At the DFT (PBEsol) level, FeS (space group P63/mmc) shows a volume of 11.7 Å³/atom. Experimentally, FeS (P-62c) has a volume of 15.10 Å³/atom (diffraction).
At the DFT (PBE) level, In4NPAs2 (space group Pm) (+1.2% uniaxial strain along [010]) shows a volume of 25.0 Å³/atom.
According to DFT (PBEsol), fluorite SiO2 has a volume of 7.8 Å³/atom. In experiments on SiO2 (P3221), the volume is 12.56 Å³/atom (diffraction).
According to DFT (PBEsol), ordered In0.625Ga0.375 (space group Pmmm, #47) has a volume of 22.7 Å³/atom.
At the MACE-MPA-0+D3(BJ) (machine-learned potential) level, LaNbO4 (space group P-4m2, #115) shows a volume of 12.4 Å³/atom. As measured, LaNbO4 (C2/c) has a volume of 13.85 Å³/atom (diffraction).
According to r2SCAN meta-GGA, NbRuAl2 (space group I-4m2, #119) has a volume of 15.2 Å³/atom.
At the DFT (PBEsol) level, Cd4CuGaO6 (space group P2/m) (at 6 GPa) shows a volume of 11.5 Å³/atom.
At the optB88-vdW level, hexagonal close-packed Ag (+2.4% biaxial strain in the (10-10) plane) shows a volume of 17.9 Å³/atom. Experimentally, unstrained Ag (P63/mmc) has a volume of 17.81 Å³/atom (diffraction).
According to GFN1-xTB (tight binding), NbMoS4 (space group P-6m2, #187) has a volume of 17.0 Å³/atom.
At the AM05 level, Pd4InBi (space group P-6m2, #187) (at 8 GPa) shows a volume of 16.5 Å³/atom.
According to WC, ordered Ga0.25Al0.75N (space group P3m1, #156) (+0.8% uniaxial strain along [0001]) has a volume of 10.9 Å³/atom.
According to CHGNet 0.3.0 (machine-learned potential), PtCu (space group Pm-3m) (at 12 GPa) has a volume of 13.0 Å³/atom.